DFT-r2SCAN predicts that tetragonal MnRe3Ga4Si4 [I4mm, tetragonal] has a formation energy of -0.3 eV/atom.

DFT-HSE06 gives tetragonal MgRh2NiC [P4/mmm, tetragonal] (remark: without LO-TO splitting) a highest zone-center phonon frequency of 479 cm-1.

DFT-r2SCAN gives hexagonal Ta4SbC2As [P-6m2, hexagonal] a calculated band gap of 0.0 eV.

DFT-r2SCAN gives trigonal TiGe2O6 [P-31m, trigonal] (in the unit cell of ZrGe2O6) a lowest optical phonon at the zone centre (negative if imaginary) of -156.2 cm⁻¹, a mean electronic relative permittivity of 5.742, a long-wavelength refractive index (mean over directions) of 2.396 and a birefringence (extraordinary less ordinary index) of 0.192.

N12 predicts that mohite (Cu2SnS3) (uniaxially strained by +1% along [001]) (remark: without LO-TO splitting) has a highest zone-center phonon frequency of 357 cm-1.

DFT-r2SCAN predicts that L12 Pt3Al ((110) biaxial strain, ε = -1.6%) has a lowest optical phonon at the zone centre (negative if imaginary) of 92.52 cm⁻¹.

SevenNet-0 (machine-learned potential) predicts that tetragonal FeCuZn6 [P4/mmm, tetragonal] (remark: not the ground state) has a bulk modulus of 104 GPa.

DFT-HSE06 predicts that orthorhombic SrPbHf2O6 [Imm2, orthorhombic] has a volume of 14 Å³/atom.

DFT-PBEsol gives Mn2N [Pnnm] a lowest optical phonon at the zone centre (negative if imaginary) of 145.5 cm⁻¹.

PBEsol+U predicts that monoclinic CuNiGe3O8 [Cm, monoclinic] ((100) biaxial strain, ε = -2.25%) has a largest spin moment on one atom of 1.774 μB.

DFT-r2SCAN predicts that CaGa3Al [I4mm] has a formation energy of -0.4 eV/atom.

DFT-PBEsol gives trigonal TaCrC [P3m1, trigonal] an elastic constant C13 of 144.4 GPa, an elastic constant C33 of 475.9 GPa, an elastic constant C44 of 110.3 GPa, a Poisson's ratio (Hill average) of 0.263, a longitudinal speed of sound in a polycrystal of 6.225 km/s and a transverse speed of sound in a polycrystal of 3.530 km/s.

DFT-PBEsol gives monoclinic In4Al3P6Bi [Cm, monoclinic] a shear modulus (Hill average) of 33.62 GPa, a Young's modulus (Hill average) of 86.53 GPa, a Poisson's ratio (Hill average) of 0.287, a longitudinal speed of sound in a polycrystal of 4.981 km/s and a transverse speed of sound in a polycrystal of 2.724 km/s.

r²SCAN+D3(BJ) predicts that trigonal HfZrSnS6 [P312, trigonal] has a hole mass (harmonic mean over directions) of 0.863 m_e.

MS0 gives KLi2As [R3m] a formation energy of -0.6 eV/atom.

BEEF-vdW gives monoclinic InGaAt6 [C2, monoclinic] a volume of 48 Å³/atom.

DFT-HSE06 gives tetragonal MgZnSi2Sb4 [I-4, tetragonal] a calculated smallest direct gap of 1.212 eV and a hole mass (harmonic mean over directions) of 0.165 m_e.

SCAN+rVV10 gives trigonal MgSnTeO6 [P312, trigonal] a volume of 12 Å³/atom.

DFT-r2SCAN predicts that monoclinic La2MoWN6 [Pm, monoclinic] has a mean electron effective mass of 0.44 m_e.

r²SCAN+rVV10 gives trigonal Ti2S2SeTe [P3m1, trigonal] a lowest optical phonon at the zone centre (negative if imaginary) of 27.33 cm⁻¹.

r²SCAN+SOC predicts that tetragonal BaZn2GaSi [I4mm, tetragonal] has a density of states within about 0.2 eV of the Fermi level of 0.310 states/eV per atom.

LC-ωPBE predicts that tetragonal BaNb2O6 [P4/mmm, tetragonal] has a calculated smallest direct gap of 8.420 eV. As measured, BaNb2O6 (C2221) has a band gap of 3.84 eV (powder, diffuse reflectance).

TPSS gives trigonal SnHf3CGe3 [P3m1, trigonal] (in the unit cell of SnPb3CGe3) a density of states within about 0.2 eV of the Fermi level of 0.269 states/eV per atom.

DFT-HSE06 predicts that tetragonal BaLiN [I4mm, tetragonal] has a formation energy of 0.1 eV/atom.